At the HSE06 hybrid DFT level, ZnBe4SSe4 (space group I-4m2) shows a mean atomic volume of 18 Å^3/atom. According to rVV10, AlSiTe₃ (space group No. 12) ((001) plane strained biaxially by +1.5%) has a mean atomic volume of 31 Å^3/atom. According to DFT (PBEsol), TiFeNiSi2 (space group I-4m2) has a mean atomic volume of 13 Å^3/atom. According to DFT-LDA, ordered In₀.₂₅Al₀.₇₅P (space group No. 38) has a mean atomic volume of 21 Å^3/atom. According to HSE06 hybrid DFT, Ga₃Al₂As₄Sb (space group No. 160) has a mean atomic volume of 24 Å^3/atom. According to AM05, Lu2Y2GaN5 (space group R-3m) has a mean atomic volume of 13 Å^3/atom. According to r2SCAN+SOC, Ti₃Mo₅ (space group No. 38) has a mean atomic volume of 16 Å^3/atom. At the SevenNet-0+D3(BJ) (machine-learned potential) level, TaNb₂Se₆H₃ (space group No. 8) shows a mean atomic volume of 18 Å^3/atom. At the DFT (PBEsol) level, MgBeCu2F8 (space group P-1) shows a mean atomic volume of 10 Å^3/atom. At the vdW-DF2 level, YGaH6 (space group R-3m) shows a mean atomic volume of 9 Å^3/atom. At the CAM-B3LYP level, Rb₂LaBiS₄ (space group No. 10) shows a mean atomic volume of 30 Å^3/atom. At the DFT-LDA level, CsCu₄P₃ (space group No. 166) shows a mean atomic volume of 17 Å^3/atom. At the rev-vdW-DF2 level, Ba₂IrZnN (space group No. 123) shows a mean atomic volume of 26 Å^3/atom. According to HSE06 hybrid DFT, Ag₄S₃O₃ (space group No. 1) has a mean atomic volume of 17 Å^3/atom. According to r2SCAN meta-GGA, Sr₂Ca₂Bi₂S (space group No. 139) (ε_[001] = -1.5%, uniaxial) has a mean atomic volume of 34 Å^3/atom. According to DFT (PBEsol), LaRhP (space group No. 109) has a mean atomic volume of 20 Å^3/atom. At the PET-OMat-S (machine-learned potential) level, RuCo3Ni2 (space group P3m1) shows a mean atomic volume of 11 Å^3/atom. According to MACE-MPA-0 (machine-learned potential), TaVIn (space group No. 74) has a mean atomic volume of 18 Å^3/atom. At the r2SCAN+D3(BJ) level, Bi₂Se₂IBr (space group No. 6) shows a mean atomic volume of 34 Å^3/atom. Experimentally, unstrained TaN (P6/mmm) has a volume of 11.31 Å³/atom (diffraction). According to SevenNet-l3i5 (machine-learned potential), TaN (tantalum nitride) (space group No. 109) ((001) plane strained biaxially by +1.6%) has a mean atomic volume of 11 Å^3/atom. At the HSE06 hybrid DFT level, ScRuCo₂C (space group No. 123) ((001) plane strained biaxially by -1%) (remark: doubtful) shows a mean atomic volume of 12 Å^3/atom. At the DFT (PBEsol) level, CaHfO3 (space group R-3) shows a mean atomic volume of 13 Å^3/atom. When Te (P3121) at ambient pressure is measured, the volume is 33.94 Å³/atom (diffraction). According to r2SCAN meta-GGA, Te (tellurium) (space group No. 221) (under 1.5 GPa) has a mean atomic volume of 32 Å^3/atom. According to HSE06 hybrid DFT, Rh₂In₃ (space group No. 164) (ε_[0001] = -0.8%, uniaxial) has a mean atomic volume of 19 Å^3/atom. At the r2SCAN meta-GGA level, CuPd2In3 (space group P-3m1) shows a mean atomic volume of 17 Å^3/atom. At the r2SCAN-L level, BaGeSb (space group No. 187) shows a mean atomic volume of 33 Å^3/atom. At the Stillinger-Weber (force field) level, ordered ZnS₀.₅Se₀.₅ (space group No. 115) ((001) plane strained biaxially by +2.4%) shows a mean atomic volume of 22 Å^3/atom. According to DFT (PBEsol), CsNa₂LaCl₆ (space group No. 146) has a mean atomic volume of 30 Å^3/atom. At the DFT (PBEsol) level, SnSi5C6 (space group Pmm2) shows a mean atomic volume of 11 Å^3/atom. According to HISS, In₂AlN₂P (space group No. 156) has a mean atomic volume of 16 Å^3/atom. At the PET-MAD-S 1.6 (machine-learned potential) level, CsAgPo (space group No. 129) ((001) plane strained biaxially by +3%) shows a mean atomic volume of 39 Å^3/atom. At the DFT-LDA level, SbRh₃ (space group No. 221) ((001) plane strained biaxially by -1.2%) shows a mean atomic volume of 15 Å^3/atom.